Li2 O4 Sb1 Tl1 in #121 / hybrid DFT (HSE06) / calculated smallest direct gap 3.154 eV / hole mass (harmonic mean over directions) 1.299 m_e / shear modulus (Hill average) 11.84 GPa / Young's modulus (Hill average) 33.00 GPa / elastic constant C11 84.04 GPa / elastic constant C12 48.18 GPa
Al1 B4 Sc1 in #47 / hybrid DFT (HSE06) / calculated band gap 0.00 eV
MgIn2 in C2/c / hybrid DFT (HSE06) / density of states within about 0.2 eV of the Fermi level 0.405 states/eV per atom
Cl6 Fr2 K1 Y1 in #225 / DFT-PBEsol / shear modulus (Hill average) 7.34 GPa / Young's modulus (Hill average) 19.39 GPa / elastic constant C11 43.20 GPa / elastic constant C12 5.59 GPa / elastic constant C44 3.43 GPa
As4 Ga1 P1 Sb4 in #160, fixed In$_{4}$GaPAs$_{4}$ cell / HSE12 / calculated band gap 0.00 eV
Br5 Li3 Tl2 in #12 / HSEsol / mean electron mass 0.56 electron masses
Hf1 Mg1 Pt1 Zn1 in #216, under biaxial strain of +1.5% in the (001) plane / MACE-MPA-0 (machine-learned potential) / volume 17.5 Å³ per atom
zircon-type hafnium silicate, under biaxial strain of +3% in the (001) plane / MACE-MPA-0+D3(BJ) (machine-learned potential) / volume 11.3 Å³ per atom [experiment: unstrained HfSiO4 (I41/amd): volume 10.73 Å³/atom (diffraction)]
Ta$_{2}$AlC MAX phase, biaxially strained by +2.4% in the (10-10) plane, cell otherwise fixed / PET-OMAD-S (machine-learned potential) / energy relative to the unstrained cell 21.60 meV/atom / mean in-plane stress, positive in tension 9.617 GPa
B1 Cl2 K1 O3 Zn2 in #155 / DFT (r2SCAN) / lowest optical phonon at the zone centre (negative if imaginary) 42.84 cm⁻¹ / mean electronic relative permittivity 2.397 / long-wavelength refractive index (mean over directions) 1.548 / birefringence (extraordinary less ordinary index) -0.003
TaRuNiZn in F-43m / DFT-PBEsol (remark: without LO-TO splitting) / top optical phonon 212 cm⁻¹
Al1 B3 P2 Sb2 in #35 / hybrid DFT (HSE06) / energy of formation 0.14 eV per atom
4H-silver, +1.2% [11-20] uniaxial strain / MACE-MPA-0 (machine-learned potential) / lowest optical phonon at the zone centre (negative if imaginary) 44.92 cm⁻¹
MgTe (magnesium telluride) in #160 / hybrid DFT (HSE06) / calculated smallest direct gap 3.269 eV [experiment: MgTe (zincblende, F-43m): band gap 3.4 eV (direct, low temperature)]
Au1 Cl3 Cs2 K2 in #123 / BEEF-vdW / shear modulus (Hill average) 6.38 GPa / Young's modulus (Hill average) 16.32 GPa / highest zone-centre vibration of the computed cell 126.1 cm⁻¹ / energy of mixing from K4AuCl3 and Cs4AuCl3 in the Pm-3m structure 28.97 meV/atom / Poisson's ratio (Hill average) 0.279 / longitudinal speed of sound in a polycrystal 2.557 km/s
Ag2 Ba1 Cl8 in #97 / DFT-PBEsol / volume 28.1 Å³ per atom
Ge2 S3 Se1 in #6, under biaxial strain of +2% in the (100) plane / r2SCAN+rVV10 / energy relative to the unstrained cell 9.525 meV/atom / mean in-plane stress, positive in tension 3.561 GPa
Pb6 S1 Se4 in #5 / hybrid DFT (HSE06) / energy of formation -0.43 eV per atom
PbBi2S4 in R-3m / DFT (LDA) / volume 24.7 Å³ per atom [experiment: PbBi2S4 (Pnma): volume 25.03 Å³/atom (diffraction)]
AgAuS2 in C2/m, +2% uniaxial strain along [100], other dimensions held / DFT (r2SCAN) / density of states within about 0.2 eV of the Fermi level 0.088 states/eV per atom
NbCdGa2 in P4/mmm / hybrid DFT (HSE06) / density of states within about 0.2 eV of the Fermi level 0.455 states/eV per atom / mean Fermi velocity 5.441 10⁵ m/s
Ge2 Ni2 Pt1 Ru1 in #99 / PET-OMat-S (machine-learned potential) (remark: without LO-TO splitting) / top optical phonon 281 cm⁻¹
S1 Se2 in #5, under biaxial strain of +0.5% in the (010) plane / r2SCAN+rVV10 (remark: doubtful: it relaxed to a cell whose proportions differ from the given one's by over 8%) / energy relative to the unstrained cell 0.249 meV/atom / mean in-plane stress, positive in tension 0.304 GPa
Ge1 La2 Ni3 in #187 / DFT (r2SCAN) / resistivity at 300 K 39.3 μΩ cm
Bi2 Co1 O6 in #162, +1.6% [0001] uniaxial strain / HLE17 / density of states within about 0.2 eV of the Fermi level 0.172 states/eV per atom / spin polarisation near the Fermi level -95.83 % / largest spin moment on one atom 2.671 μB
Mo1 N2 Ti1 in #149 / DFT-PBEsol / lowest optical phonon at the zone centre (negative if imaginary) 153.1 cm⁻¹ / resistivity from phonons at 300 K (in the basal plane) 37.29 μΩ cm / resistivity from phonons at 300 K (along c) 72.00 μΩ cm / electron-phonon coupling constant λ 0.391 / electrons' mean free path at 300 K 5.103 nm
BaCaBiBr in R-3m / DFT (r2SCAN) / static permittivity 10.6
Au4 Cs5 I2 Rb1 in #12 / hybrid DFT (HSE06) / calculated band gap 3.27 eV
TiCoSb (titanium cobalt antimonide) in #129 / LAK / density of states within about 0.2 eV of the Fermi level 0.461 states/eV per atom
Mo1 S2 Se2 W1 in #187 / r2SCAN+D3(BJ) / energy of formation -0.86 eV per atom
Al1 Ge1 Na1 in #216 / PET-OMAD-S (machine-learned potential) / bulk modulus 54 GPa
Al5 Cu4 Rh1 in #83 / hybrid DFT (HSE06) / density of states within about 0.2 eV of the Fermi level 0.200 states/eV per atom